Simulation summary

[PBEsol] AlFeO3 (space group #155): max. atomic spin moment m_s = 3.381 μ_B
[revPBE] Al11GeH36 (space group #12) (remark: doubtful): max. atomic spin moment m_s = 0.039 μ_B
[PBE] CrBr2Cl, sheet: max. atomic spin moment m_s = 3.153 μ_B
[r2SCAN] kalsilite (KAlSiO4) (space group P63), N substituting for O (2-fold site), 4.17% N (remark: doubtful): max. atomic spin moment m_s = 0.549 μ_B
[PBEsol] BrCl3K4 (space group #166), S_Br, sublattice concentration 1/4 (remark: doubtful): max. atomic spin moment m_s = 0.753 μ_B
[HSE06] ClCrI2, nanosheet: max. atomic spin moment m_s = 2.974 μ_B
[LDA+U] MnO4Si (space group #65): max. atomic spin moment m_s = 2.849 μ_B
[r2SCAN] MgMn2O4 (space group #88), N_O, 12.5% N-doped (remark: not the ground state; doubtful: the cell's symmetry or starting geometry may have kept it from a lower structure): max. atomic spin moment m_s = 3.784 μ_B
[LDA+U] CuH2O5S (space group #2): max. atomic spin moment m_s = 0.750 μ_B
[PBE] rhombohedral BiFeO3: max. atomic spin moment m_s = 3.886 μ_B; vs measured: ordered moment 4.11 μB (rhombohedrally distorted perovskite, single crystal, for Fe)
[PBEsol] hexagonal Br3CdCs, Ag_Cd, sublattice concentration 1/6: max. atomic spin moment m_s = 0.272 μ_B
[WC] Cl5Cr2I, nanosheet: max. atomic spin moment m_s = 2.697 μ_B